We ran DFT-HSE06 on KAgTe in P$\bar{6}$2m, #189 and found that its V/N is 29 Å³/atom.
When V3InO6 in R3 is calculated with DFT-PBEsol, the V/N is 10 Å³/atom.
We ran DFT-HSE06 on CaAuZn$_2$Si in I4mm, #107 (uniaxially strained by -1.2% along [100]) and found that its V/N is 19 Å³/atom.
Measurements on TiSb2 (I4/mcm) find a volume of 21.42 Å³/atom (293 K, diffraction). We ran TPSS on TiSb2 in P4/nmm and found that its V/N is 22 Å³/atom.
We ran DFT-HSE06 on Co2RhNi3Zn6 in Immm and found that its V/N is 12 Å³/atom.
We ran HISS on SrCuAs in P6$_3$/mmc, #194 and found that its V/N is 22 Å³/atom.
When PbBiO$_2$F in P2$_1$/m, #11 (uniaxially strained by -1.5% along [001]) is calculated with DFT-PBEsol, the V/N is 18 Å³/atom.
We ran PET-OMat-S (machine-learned potential) on Mg$_2$CoZn$_2$Cu in C2/m, #12 and found that its V/N is 15 Å³/atom.
We ran PET-OMAD-S+D3(BJ) (machine-learned potential) on NiAs-type magnesium selenide (ε$_{biax}$ = -0.75% in the (0001) plane) and found that its V/N is 19 Å³/atom.
When LuRhH$_6$ in R$\bar{3}$m, #166 is calculated with DFT-PBEsol, the V/N is 8 Å³/atom.
When Ti$_4$Co$_2$Al$_3$Ga$_3$ in I4/mmm, #139 is calculated with SOGGA (remark: doubtful), the V/N is 14 Å³/atom.
We ran DFT-PBEsol on ordered Sc$_{0.25}$Al$_{0.75}$N in Amm2, #38 and found that its V/N is 11 Å³/atom.
When MgTlO$_6$I in P312, #149 (at a pressure of 8 GPa) is calculated with DFT (LDA), the V/N is 11 Å³/atom.
We ran DFT-r2SCAN on Al$_2$Ga$_4$As$_3$Sb$_3$ in P3m1, #156 and found that its V/N is 26 Å³/atom.
We ran SCAN0 on Tl$_3$VSe$_2$S$_2$ in Fmm2, #42 and found that its V/N is 28 Å³/atom.
We ran DFT-r2SCAN on Cs$_2$KRbCa$_4$Sb$_4$ in I4mm, #107 (uniaxially strained by -0.5% along [100]) and found that its V/N is 42 Å³/atom.
We ran DFT-PBEsol on Ag$_3$VTe$_4$ in P$\bar{4}$3m, #215 (ε$_{biax}$ = +2% in the (110) plane) and found that its V/N is 31 Å³/atom.
We ran PET-OMAD-S (machine-learned potential) on Ga2SiTe in I-42d and found that its V/N is 25 Å³/atom.
When CsGeO$_6$I in P312, #149 is calculated with PBEsol+D3(BJ), the V/N is 16 Å³/atom.
We ran r2SCAN+D3(BJ) on caesium selenide in Fm$\bar{3}$m, #225 and found that its V/N is 49 Å³/atom.
We ran DFT-r2SCAN on MgZnPbSnS$_4$ in P2/m, #10 and found that its V/N is 21 Å³/atom.
We ran DFT-PBEsol on CdRh$_2$Sn in Fm$\bar{3}$m, #225 and found that its V/N is 16 Å³/atom.
We ran DFT-PBEsol on Ta2V2WCr in P4mm and found that its V/N is 15 Å³/atom.
When MgZnSe2 in P-4m2 is calculated with PBEsol+D3(BJ), the V/N is 24 Å³/atom.